According to PBEsol, LuNbO4 (space group P-4m2) (at 5 gigapascals) has a volume of 10.6 Å³ per atom.
At the PBE level, La4SbBi3 (space group Pm-3m) (remark: doubtful) shows a longitudinal speed of sound in a polycrystal of 3.162 km/s, a transverse speed of sound in a polycrystal of 1.704 km/s and an elastic Debye temperature of 170.9 K.
At the PBEsol level, YSc2InN4 (space group Pmm2) (biaxial ε∥ = -2%, (001) plane) shows a hole mass (harmonic mean over directions) of 0.460 m_e, an energy relative to the unstrained cell of 13.32 meV/atom and a mean in-plane stress, positive in tension of -8.640 GPa.
According to PBEsol, Pb2HfTiO6 (space group P4mm) (+1% uniaxial strain along [001]) has a lattice constant a of 5.617 Å, a lattice constant c of 4.230 Å, a density of 9.168 g/cm³, a mean distance to the nearest neighbour of 2.042 Å, a shortest distance from Hf to its first shell of neighbours of 1.987 Å and a longest distance from Hf to its first shell of neighbours of 2.243 Å.
At the RPBE level, Ta5NbC6 (space group Pmmm) shows a density of states within about 0.4 eV of the Fermi level of 0.311 states/eV per atom.
According to r2SCAN+D3(BJ)-ATM, HfNbTi2O8 (space group Cmm2) has a largest spin moment on one atom of 0.307 μB.
According to HSE06@PBE, zhangpeishanite (BaFCl) has a calculated band gap of 6.87 eV.
At the PBE level, YFe3Ga2 (space group P6/mmm) shows a formation energy of -0.25 eV per atom.
According to LDA, AgTaO3 (space group R-3c) (+4.5% [1-100] uniaxial strain) has a calculated smallest direct gap of 1.684 eV.
According to r²SCAN, CaTiMoO6 (space group P312) (+2% [0001] uniaxial strain) has an energy relative to the unstrained cell of 1.131 meV/atom and a uniaxial stress, positive in tension of 1.921 GPa.
According to r²SCAN, SnGe2Si3N8 (space group Pm) (at 5 gigapascals) has a calculated band gap of 3.20 eV.
At the WC level, BaAg2SnS4 (space group I222) (+0.5% biaxial strain in the (001) plane) shows an electron effective mass of 0.29 electron masses.
At the LDA level, GeSi5 (space group I-4m2) (remark: without LO-TO splitting) shows a highest zone-center phonon of 498 cm⁻¹.
At the rev-vdW-DF2 level, 3R-MoSSe shows a volume of 19.4 Å³ per atom.
At the r²SCAN level, Sr2ZrPbO6 (space group P4/mmm) shows an electron effective mass of 0.23 electron masses.
At the r²SCAN level, InGa5P3As3 (space group P3m1) (at 3 gigapascals) shows a volume of 21.8 Å³ per atom.
Measurements on NiAl (Pm-3m) find a volume of 11.96 Å³/atom (diffraction). According to PET-OMat-S (machine-learned potential), B2 NiAl (space group Pm-3m) has a volume of 12.0 Å³ per atom.
According to MACE-MPA-0 (machine-learned potential), VSi (space group Amm2) (-1% [001] uniaxial strain) (remark: doubtful: it relaxed to a cell whose proportions differ from the given one's by over 8%) has an energy relative to the unstrained cell of 0.318 meV/atom and a uniaxial stress, positive in tension of -0.788 GPa.
At the LDA level, antifluorite Be2C shows a bulk modulus of 216 GPa.
According to MACE-MPA-0 (machine-learned potential), NbSi5C6 (space group P3m1) has a volume of 11.2 Å³ per atom.
Experimentally, SnGe7 (alloy, Fd-3m) has a band gap of 0.44 eV (film, 295 K, micro-photoluminescence peak of the direct band-edge emission). At the PBEsol level, SnGe7 (space group P-43m) shows a calculated band gap of 0.00 eV.
At the AM05 level, tetragonal PbTiO3 (space group P4mm) (at 4 gigapascals) shows a hole mass (harmonic mean over directions) of 0.425 m_e.
According to PBE+D3(BJ), Al4Se3S (space group P3m1) (at the lattice parameters of Ga4Se3S) has a calculated band gap of 1.03 eV.
According to PET-MAD-S 1.6 (machine-learned potential), AlB4N5 (space group R3m) has a volume of 6.8 Å³ per atom.
At the HSE06 level, Al2PSb (space group P-4m2) (+2.4% uniaxial strain along [100], other dimensions held) shows a calculated smallest direct gap of 1.095 eV.
According to PBEsol, Na2TaBiO6 (space group P4/mmm) has a formation energy of -1.82 eV per atom.
According to SCAN, In2Ga2SbBi3 (space group Pm) (remark: doubtful: it includes the strain energy of another functional's geometry) has a formation energy of 0.07 eV per atom.
At the MACE-MPA-0 (machine-learned potential) level, La4CuAlO8 (space group C2/m) (biaxial ε∥ = +1.2%, (010) plane) shows an energy relative to the unstrained cell of 2.678 meV/atom and a mean in-plane stress, positive in tension of 2.554 GPa.
At the PBEsol level, In2GaSbAs2 (space group Imm2) (remark: without LO-TO splitting) shows a highest zone-center phonon of 245 cm⁻¹.
According to PET-MAD-S 1.6 (machine-learned potential), Cd3F2Br4 (space group I4/mmm) (remark: without LO-TO splitting) has a highest zone-center phonon of 509 cm⁻¹.
According to MACE-MPA-0 (machine-learned potential), Ti3Si3N8 (space group P-6) has an elastic constant C44 of 42.74 GPa, a Poisson's ratio (Hill average) of 0.344, a longitudinal speed of sound in a polycrystal of 7.332 km/s, a transverse speed of sound in a polycrystal of 3.572 km/s and an elastic Debye temperature of 520.4 K.
According to PBE, HfWO4 (space group Pc) (-0.8% biaxial strain in the (010) plane) has a density of states within about 0.4 eV of the Fermi level of 0.355 states/eV per atom, an energy relative to the unstrained cell of 1.688 meV/atom and a mean in-plane stress, positive in tension of -2.837 GPa.